ordered Sn₀.₅Si₀.₅O₂ (space group Cmmm), at 2 GPa by rigid-ion Morse (force field) -> volume 10.0 Å3/atom
GaBP₂ (space group R3m), -3% equibiaxial strain in (0001) by LAK -> volume 15.5 Å3/atom
quartz (silica) (space group P3₂21) by rigid-ion Morse (force field) -> volume 12.7 Å3/atom [measured: volume = 12.58 Å³/atom (diffraction)]
PtCu₂ (space group Fm3̄m) by EAM (force field) -> volume 14.5 Å3/atom
NbMo (space group Cmmm), -1.5% equibiaxial strain in (100) by GGA-PBEsol -> volume 16.0 Å3/atom
WGe₂SiO₈ (space group Immm), +2.4% equibiaxial strain in (001) by LDA -> volume 9.9 Å3/atom
Ti3InN4 (space group Pm-3m) by r²SCAN -> volume 10.4 Å3/atom
PdNi₆AuIn₄ (space group Pmm2), -0.8% equibiaxial strain in (001) by SevenNet-0 (machine-learned potential) -> volume 16.6 Å3/atom
Si4C3Ge (space group Pm), -1% biaxial strain in the (001) plane by PET-MAD-S 1.6 (machine-learned potential) -> volume 12.3 Å3/atom
Fe₅Pt₃Ni₂ (space group P4/mmm), -3% equibiaxial strain in (100) by GGA-PBEsol -> volume 12.0 Å3/atom
NiAl3 (space group R-3m) by EAM (force field) (remark: doubtful: it relaxed to a cell whose proportions differ from the given one's by over 8%) -> volume 14.2 Å3/atom
ordered Cd₀.₅Zn₀.₅Te (space group P3m1) by GGA-PBE -> volume 33.3 Å3/atom
antifluorite magnesium plumbide, at 4.5 GPa by PET-OMAD-S (machine-learned potential) -> volume 24.1 Å3/atom [measured: Mg2Pb (Fm-3m) at ambient pressure: volume = 26.38 Å³/atom (293 K, diffraction)]
ordered AlP₀.₅As₀.₅ (space group P4̄m2) by r2SCAN+D3(BJ) -> volume 21.5 Å3/atom
2D layered cesium antimony iodide by GGA-PBE -> volume 49.4 Å3/atom [measured: volume = 46.04 Å³/atom (diffraction)]
CoNiSi2As2 (space group R3m) by GGA-PBE -> volume 14.9 Å3/atom
Ti3Co3Ge2Si (space group P-6), +1% biaxial strain in the (0001) plane by SevenNet-0 (machine-learned potential) -> volume 13.6 Å3/atom
FePtGeSi (space group P2₁) by PET-OMat-S (machine-learned potential) -> volume 14.0 Å3/atom
Sn4S5SeTe2 (space group Cm), +1.5% biaxial strain in the (010) plane by GGA-PBE -> volume 28.3 Å3/atom
corundum-type indium oxide (space group R3̄c) by RPBE -> volume 13.9 Å3/atom [measured: volume = 12.61 Å³/atom (diffraction)]
MgZnO2 (space group Pmc21) by MACE-MPA-0 (machine-learned potential) -> volume 12.2 Å3/atom
Eu₂Zn₂In (space group P4/mbm) by PBE+U -> volume 27.6 Å3/atom
ordered In₀.₅Al₀.₅P₀.₅Sb₀.₅ (space group Pmm2), +1.2% uniaxial strain parallel to [001] by GGA-PBEsol -> volume 27.1 Å3/atom
chalcopyrite copper aluminum disulfide by vdW-DF-cx -> volume 18.6 Å3/atom [measured: volume = 18.57 Å³/atom (diffraction)]
ordered Hf₁.₅Zr₀.₅NbN₃ (space group P3m1) by GGA-PBE -> volume 11.5 Å3/atom
PbTiO2S (space group Amm2) by optB86b-vdW -> volume 15.8 Å3/atom
ordered NaBr₀.₇₅Cl₀.₂₅ (space group Pm3̄m) by GGA-PBE -> volume 26.5 Å3/atom
Cs2Co2ZnO4 (space group C2/c) by PBE+U -> volume 17.3 Å3/atom
alpha-dicobalt silicide by MACE-MPA-0 (machine-learned potential) -> volume 10.6 Å3/atom [measured: volume = 10.89 Å³/atom (diffraction)]
w-boron nitride (space group P6₃mc) by GGA-PBE -> volume 6.0 Å3/atom [measured: BN (F-43m): volume = 5.91 Å³/atom (diffraction)]
TiMoS3Se (space group P3m1), -0.5% uniaxial strain along [11-20] by PBE+D3(BJ) -> volume 18.3 Å3/atom
Sn₄Si₄C₅Ge₃ (space group P3m1), at 3 GPa by LDA -> volume 15.9 Å3/atom